When cristobalite-type boron orthophosphate (uniaxially strained by -1.5% along [110]) is calculated with r²SCAN, the lowest optical phonon at the zone centre (negative if imaginary) is 240.5 cm⁻¹, the mean electronic relative permittivity is 2.544 and the long-wavelength refractive index (mean over directions) is 1.595. Experimentally, unstrained BPO4 (high-cristobalite type, I-4) has a refractive index of 1.597 (at 589 nm, mean index). Experimentally, unstrained BPO4 (tetragonal I-4) has an electronic permittivity of 2.7 (single crystal, in the basal plane, 300 K, FTIR reflectivity). We ran PW91 on pyrochlore LHO (Fd-3m, No. 227) and found that its theoretical band gap is 4.4 eV. As measured, La2Hf2O7 (Fd-3m) has a band gap of 5.6 eV (film, photoconductivity). We ran PBE on Ni2CuPb (P3m1) and found that its formation energy is 0.2 eV per atom. We ran PBE+U on the sodium gold rhenium oxide NaAuRe2O8 (I-4, No. 82) and found that its theoretical band gap is 1.4 eV. When CdHgSeTe (P3m1) is calculated with PBEsol, the formation energy is -0.3 eV per atom. When intermetallic CuFe (P-6m2, No. 187) (biaxially strained by -1% in the (10-10) plane) is calculated with EAM (force field), the energy relative to the unstrained cell is 1.345 meV/atom and the mean in-plane stress, positive in tension is -1.875 GPa. We ran SevenNet-l3i5 (machine-learned potential) on the osmium rhodium boride OsRh3B8 (Amm2, No. 38) and found that its volume is 9 Å³ per atom. When the indium gallium arsenide In2Ga3As5 (R3m, No. 160) (biaxially strained by -0.75% in the (0001) plane) is calculated with PBEsol, the energy relative to the unstrained cell is 1.171 meV/atom and the mean in-plane stress, positive in tension is -1.017 GPa. We ran PET-OMAD-S (machine-learned potential) on HfSn3Se8 (Pm-3m) (remark: without LO-TO splitting) and found that its highest zone-center phonon is 158 cm⁻¹. We ran PET-OMat-S (machine-learned potential) on a sheet of SnS (on the lattice of SnSe) (remark: without LO-TO splitting) and found that its highest zone-center phonon is 301 cm⁻¹. We ran PBE on ScAlSi2O7 (C2) and found that its volume is 11 Å³ per atom. When the yttrium thallium phosphide Y3TlP4 (Pm-3m, No. 221) is calculated with PET-MAD-S 1.6 (machine-learned potential), the shear modulus (Hill average) is 40.61 GPa, the Young's modulus (Hill average) is 103.5 GPa, the elastic constant C11 is 172.8 GPa, the elastic constant C12 is 27.88 GPa, the elastic constant C44 is 27.00 GPa and the Poisson's ratio (Hill average) is 0.274.